Calculated properties

crystal; symmetry; case; theory; remark; result; measured
ScAg2; -; (001) thin film, roughly 14 Å in thickness, outermost Ag sites occupied by Cu; DFT-PBEsol; -; calculated band gap E_g 0.00 eV; -
niobium monophosphide (NbP); I41md; (110) face, 7.1 Å thin film; DFT (LDA); -; work function φ 4.27 eV; -
H4FeMnO4; P2/m; 2D form, N = 2 layers; rVV10; not the ground state; E_vac − E_VBM 1.89 eV; -
PdPtSn8; C222; (100) surface, 12.9 Å film; DFT-PBE; -; work function φ 4.18 eV; -
iron monoboride (FeB); Cmcm; (001) face, 7.4 Å thin film; DFT-PBE; -; magnetic moment 0.68 μB/atom; -
Ga3Al3As5Sb; P3m1; -; MACE-MPA-0 (machine-learned potential); -; ΔE_f -0.35 eV atom⁻¹; -
Ga4TeSe2S; P2/m; sheet, 2 layers; PBE0@PBE; -; E_vac − E_VBM 6.00 eV; -
strontium titanium trioxide (SrTiO3); P4/mmm; point defect Bi_Sr, biaxial ε_∥ = +1% on (001), doping level 1/6; RPBE; -; "calculated largest energy gap near the Fermi level 2.159 eV; calculated E_LUMO − E_HOMO 0.000 eV"; SrTiO3 (perovskite): band gap = 3.2 eV (n-type anode, band-gap light photon energy)
Si6CGe5; P3m1; point defect Al_Si (site 6 of 6), sublattice concentration 1/18; DFT-PBEsol; -; energy of substitution 0.51 eV; -
ordered Hf0.25Zr0.75O2 (010) surface; Immm; 6.9 Å thin film; DFT (r2SCAN); -; E_vac − E_VBM 7.66 eV; -
KLiZnS2; I-4m2; (100) surface, 5.9 Å film; PBE0@PBE; -; E_vac − E_VBM 5.63 eV; -
SrPbTi2O6; P4mm; Cl substituting for O (4-fold site), 8.33% Cl; AM05+U; -; "net spin magnetisation per cell 1 Bohr magnetons; maximum atom-resolved spin moment 0.844 Bohr magnetons"; -
cinnabar CdTe; P3121; (10-10) surface, 17.0 Å film; DFT (r2SCAN); -; E_vac − E_VBM 5.03 eV; CdTe (F-43m): ionisation energy = 5.7 eV
BiSbS3; R3m; 2D form, 1-layer; PBE+D3(BJ); doubtful; E_vac − E_VBM 6.05 eV; -
Hf2TiSnS8; Cm; -; PBE+D3(BJ); -; m_h* (harmonic average over directions) 0.649 mₑ; -
AgHf2N3; R-3m; -; PET-OMAD-S (machine-learned potential); -; mean atomic volume 13.3 Å³ per atom; -
ordered MoTe1.5S0.5; Cm; 2D form, 1-layer; DFT (r2SCAN); doubtful; CBM depth below vacuum 4.21 eV; -
SnSi3CGe3 (010) surface; Cm; 9.6 Å thin film; DFT-PBE; -; work function φ 4.75 eV; -
CsCl-type caesium iodide; -; -; DFT-PBEsol; -; mean atomic volume 45.9 Å³ per atom; volume = 47.62 Å³/atom (diffraction)
YIn2GaN4; Cm; (010) surface, 8.9 Å film; RPBE; -; calculated direct band gap 0.700 eV; -
Hf3S4Se2; P-3m1; neutral Hf vacancy (next to 6 S), 36-atom cell, from the pure elements; DFT-PBE; doubtful: it includes the strain energy of another functional's geometry; E_form 8.79 eV; -
HfZr4N5; C2/m; -; DFT-PBEsol; -; "cell length a 5.555 angstrom; b-axis length 16.07 angstrom; c-axis length 3.210 angstrom"; -
ordered W0.5Mo0.5Se2; C2/m; 2D form, N = 2 layers; rev-vdW-DF2; -; E_vac − E_VBM 5.20 eV; -
ordered Na0.5Li0.5Ta0.5Nb0.5O3; R3; -; DFT-PBE; -; calculated band gap E_g 3.05 eV; -
AgCuAl; -; (100) thin film, roughly 8 Å in thickness, outermost Ag sites occupied by Ir; DFT (LDA); -; work function φ 4.72 eV; -
SrAlSi; P-6m2; neutral point defect v_Sr, 24-atom cell, chemical potentials of the pure elements; DFT-PBEsol; -; E_form 2.88 eV; -
ordered CsAuI2.5Br0.5; Fmm2; -; DFT-PBEsol; doubtful; ΔE_f -1.03 eV atom⁻¹; -
BaMg2P2 (11-20) surface; P-3m1; 13.2 Å thin film; DFT-PBE; -; CBM depth below vacuum 2.63 eV; -
Fe2CoNi (110) surface; P4/mmm; 4.1 Å thin film; DFT (r2SCAN); doubtful: it includes the strain energy of another functional's geometry; surface formation energy 2.07 J m⁻²; -
MgSn2GeO4; Pm; 2D form, N = 2 layers; PBEsol0; doubtful; E_vac − E_VBM 5.01 eV; -
WMoN2; P-3m1; (10-10) surface, 7.3 Å film; DFT-PBEsol; -; "mean nearest-neighbor separation 2.093 angstrom; vertical distance between the film's topmost and bottommost nuclei 6.214 angstrom; shortest interatomic distance 2.065 angstrom"; -
ordered Sc0.75In0.25N; P-43m; -; SCAN; -; mean atomic volume 14.7 Å³ per atom; -